Calculated properties

Q: What does r2SCAN+rVV10 give for K3Pm2TmSe6 (C2/m)?
A: The energy separation ΔE to the next valence band is 0.00 eV.

Task: estimate the DFT (r2SCAN) result for Y5As4P (I4/m) (remark: metallic, and in good metals electrons carry most of the heat).
Answer: Wiedemann–Franz electronic thermal conductivity at 300 K 19 W/m·K, ratio of bulk modulus to shear modulus 1.43, speed of sound (longitudinal) 5.52 km s⁻¹, S-wave velocity VS 3.32 km s⁻¹, average speed of sound 3.67 km s⁻¹, Debye temperature TD 377 K and minimal lattice thermal conductivity (k_min) 0.81 W/m·K

Q: What does r2SCAN+rVV10 give for bismuth bromide (C2/m)?
A: The ratio of bulk modulus to shear modulus is 1.91, the speed of sound (longitudinal) is 1.95 km s⁻¹, the S-wave velocity VS is 1.08 km s⁻¹, the average speed of sound is 1.20 km s⁻¹, the Debye temperature TD is 109 K and the minimal lattice thermal conductivity (k_min) is 0.21 W/m·K.

Q: What does hybrid DFT (HSE06) give for Br₆CsDyGe (P312) (remark: 4f levels left out)?
A: The computed minimum direct band gap is 4.47 eV.

Q: What does r2SCAN+rVV10 give for C8H10MnN12 (P-1)?
A: The ΔHf is 0.01 eV per atom.

Task: estimate the r2SCAN+rVV10 result for AgLa₆Te₅ (C2/m).
Answer: K0 58 GPa

Experimentally, C4H10Hg2O6P2 (P21/c) has a volume of 10.56 Å³/atom (293 K, diffraction).
Q: What does r2SCAN+rVV10 give for C4H10Hg2O6P2 (P21/c)?
A: The average volume per atom is 10.3 Å^3/atom.

Task: estimate the r2SCAN+rVV10 result for BrGeI₃ (Pmn2₁).
Answer: formation energy relative to the convex hull 19 meV per atom, cohesive energy of the solid 2.35 eV per atom, D_calc 4.28 g cm⁻³ and formation energy per atom including spin-orbit coupling -0.368 eV per atom

Q: What does DFT (r2SCAN) give for V7Ru (Im-3m)?
A: The mean V Bader volume is 12.2 Å^3 and the mean Ru Bader volume is 20.2 Å^3.

Q: What does r2SCAN+rVV10 give for AgAt₅Na₄ (R-3m)?
A: The Vzz at the Ag nucleus is 0.76 ×10²¹ V/m² and the (Vxx − Vyy)/Vzz at the Ag site is 0.00.

Q: What does r2SCAN+rVV10 give for SnTe₂Ti (R-3m)?
A: The Vzz at the Te nucleus is 3.89 ×10²¹ V/m² and the (Vxx − Vyy)/Vzz at the Te site is 0.00.

Q: What does r2SCAN+U give for CoO₃RbYb (Cmcm)?
A: The electron effective mass along a is 26 m_e.